Calculated properties

Calculations on Pt4S2SeTe5 in P3m1 with rev-vdW-DF2 yield a near-Fermi-level density of states (DOS, window half-width ≈ 0.4 eV) of 0.511 states/eV per atom. Calculations on SrZn2N2 in P2/m (-0.8% uniaxial strain along [100]) with GGA-PBEsol yield a volume of 14 Å³/atom. With GGA-PBE, we obtain for ordered Sn0.25Si0.75 in P-4m2 a volume of 24 Å³/atom. With GGA-PBE, we obtain for CoPt3Ge4 in Pm (+2.25% biaxial strain in the (001) plane, other dimensions held) an average nearest-neighbor distance of 2.475 Å, a shortest Ge–neighbor distance in the first coordination shell of 2.439 Å and a maximum first-shell bond length around germanium of 2.992 Å. Calculations on NbWTa2Se8 in P3m1 (at 6 GPa) with r2SCAN meta-GGA yield a calculated band gap Eg of 0.0 eV. With r2SCAN meta-GGA, we obtain for TaSiCSn in Pmm2 (remark: doubtful) a near-Fermi-level density of states (DOS, window half-width ≈ 0.2 eV) of 0.497 states/eV per atom. With DFT-LDA, we obtain for zinc-blende GaP in F-43m (+4.5% shear strain between [110] and [001]) an electron effective mass m* of 0.18 m0. Experimentally, GaP (F-43m) has an electron mass of 0.25 m_e (n-type, cyclotron mass, B along [100], pulsed-field cyclotron resonance). Calculations on ZrNi2 in Fd-3m with rSCAN yield a volume of 14 Å³/atom. In experiments on ZrNi2 (Fd-3m), the volume is 13.78 Å³/atom (diffraction). Calculations on CoAuSn2 in P-3m1 with r2SCAN meta-GGA yield a near-Fermi-level density of states (DOS, window half-width ≈ 0.2 eV) of 0.505 states/eV per atom and a Fermi-surface average of vF of 6.768 10⁵ m/s. With HSE06@PBE, we obtain for Ga2AlSbAs2 in Cm (-1% biaxial strain in the (001) plane) a calculated band gap Eg of 1.3 eV. With GFN1-xTB (tight binding), we obtain for B1 indium mononitride a G_VRH of 73.14 GPa, a VRH Young's modulus of 183.9 GPa, a C11 of 292.7 GPa, a C12 of 42.94 GPa and a C44 of 50.34 GPa. Calculations on Zr4W3N7 in C2/m with GGA-PBEsol yield a mass density of 10.86 g/cm^3, an average nearest-neighbor distance of 2.152 Å, a cell parameter a of 13.63 Å, a b-axis lattice constant of 3.106 Å, a cell parameter along the c axis of 7.914 Å and an angle between the a and c axes of the conventional cell of 112.2 °. With r2SCAN meta-GGA, we obtain for ordered Sn0.5Si0.5O2 in P21 (+2.4% uniaxial strain along [100]) a maximum first-shell bond length around silicon of 1.634 Å and an average lateral strain of -0.341 %. Calculations on B2NP in P3m1 (+3% uniaxial strain along [0001]) with GGA-PBEsol yield an E_strained − E_unstrained of 14.79 meV atom⁻¹ and an axial stress under uniaxial loading (tensile positive) of 17.66 GPa. With GGA-PBEsol, we obtain for GaAlB2N4 in P1 (P1 order with 54% unlike pairs) a formation energy per atom of -0.9 eV per atom. With GGA-PBE, we obtain for Al4N3F3 in C2 (+2% biaxial strain in the (001) plane) (remark: doubtful) an E_strained − E_unstrained of 5.090 meV atom⁻¹. Calculations on Ag2InGaSe4 in I-4 (+1.2% biaxial strain in the (110) plane) with GGA-PBEsol yield an E_strained − E_unstrained of 1.794 meV atom⁻¹ and an average of the two in-plane principal stresses (tension taken as positive) of 0.999 GPa. With r2SCAN meta-GGA, we obtain for WMoS2Se2 in P-6m2 (remark: doubtful: it includes the strain energy of another functional's geometry) a formation energy per atom of -0.8 eV per atom. Calculations on L10 MnPd in P4/mmm with GGA-PBE yield a cell parameter a of 2.842 Å, a cell parameter along the c axis of 3.657 Å, a mass density of 9.072 g/cm^3, an average nearest-neighbor distance of 2.717 Å, a shortest Mn–neighbor distance in the first coordination shell of 2.717 Å and a maximum first-shell bond length around manganese of 2.842 Å. When MnPd (P4/mmm) is measured, a = 2.877, c = 3.585 Å (diffraction). With PET-OMat-S (machine-learned potential), we obtain for NaLaW2O8 in I-4 (+1% uniaxial strain along [001]) an E_strained − E_unstrained of 0.334 meV atom⁻¹ and an axial stress under uniaxial loading (tensile positive) of 0.753 GPa. Calculations on γ-copper monobromide with r2SCAN meta-GGA yield a volume of 23 Å³/atom. Experiment gives it a volume of 23.09 Å³/atom (diffraction). With GGA-PBE, we obtain for tetragonal zircon BiVO4 in I41/amd (+1.2% uniaxial strain along [110]) a static dielectric constant of 51. Experimentally, unstrained BiVO4 (C2/c) has a static permittivity of 68 (ceramic, microwave frequency). Calculations on MgZn2Te3 in P3m1 with GGA-PBE (remark: doubtful) yield a calculated band gap Eg of 1.2 eV. With EAM (force field), we obtain for FePdNi6 in P4/mmm (+1.5% biaxial strain in the (001) plane) an E_strained − E_unstrained of 2.257 meV atom⁻¹ and an average of the two in-plane principal stresses (tension taken as positive) of 1.958 GPa.